SiC (P-6m2)
functional: DFT-PBEsol
density: 3.049 g/cm³
mean distance to the nearest neighbour: 1.758 Å
lattice constant a: 3.068 Å
lattice constant c: 5.358 Å
mean distance from the C site to its 4 nearest neighbours: 1.827 Å
experiment: SiC (phase not stated): density 3.2 g/cm³ (fibre)

GaAlN₂ (gallium aluminum nitride) (#156)
functional: DFT-PBEsol
transverse speed of sound in a polycrystal: 4.871 km/s
elastic Debye temperature: 726.3 K

PtCu2 (P-3m1)
functional: DFT-PBEsol
resistivity from phonons at 300 K (in the basal plane): 2.678 μΩ cm
resistivity from phonons at 300 K (along c): 3.091 μΩ cm
electron-phonon coupling constant λ: 0.132
electrons' mean free path at 300 K: 30.95 nm

Sr₂CaNSb (#123)
functional: PBE0
remark: doubtful: it includes the strain energy of another functional's geometry
energy of mixing from Ca3NSb and Sr3NSb in the Pm-3m structure: 14.62 meV/atom

TiVC₂ (titanium vanadium carbide) (#166)
functional: MS2
density of states within about 0.2 eV of the Fermi level: 0.405 states/eV per atom
mean Fermi velocity: 4.318 10⁵ m/s

Li₂CaGeO₄ (#121)
functional: DFT-r2SCAN
calculated smallest direct gap: 5.165 eV

Ge3Si (P-4m2)
functional: DFT-PBEsol
bulk modulus: 75 GPa

L12 HfRh₃, -2.4% (001) biaxial strain
functional: DFT-PBEsol
density: 14.02 g/cm³
mean distance to the nearest neighbour: 2.688 Å
shortest distance from Rh to its first shell of neighbours: 2.688 Å
longest distance from Rh to its first shell of neighbours: 2.757 Å
strain normal to the (001) plane: 2.550 %

intermetallic CaAu₅ (#216)
functional: DFT-r2SCAN
volume: 19.7 Å³ per atom

AlAs (aluminum arsenide)
functional: DFT-PBEsol
volume: 22.9 Å³ per atom
experiment: volume 22.67 Å³/atom (diffraction)

B₂PSb (#115)
functional: rSCAN
electron effective mass: 0.31 electron masses

GaBP₂ (#156)
functional: DFT-PBEsol
bulk modulus: 111 GPa

cristobalite-type BPO₄ (#82), +1.5% (001) biaxial strain
functional: DFT-r2SCAN
remark: doubtful
hole mass (harmonic mean over directions): 2.833 m_e

ZnCS₃ (#167)
functional: DFT-r2SCAN
calculated band gap: 0.77 eV

intermetallic LaAgAl₂ (#129)
functional: DFT-PBEsol
volume: 21.0 Å³ per atom

Si, under an applied pressure of 8 GPa
functional: DFT-PBEsol
remark: doubtful
mean linear thermal expansion coefficient at 300 K: -0.192 10⁻⁶/K
experiment: Si (diamond, Fd-3m) at ambient pressure: linear thermal expansion coefficient 2.5 10⁻⁶/K (300 K)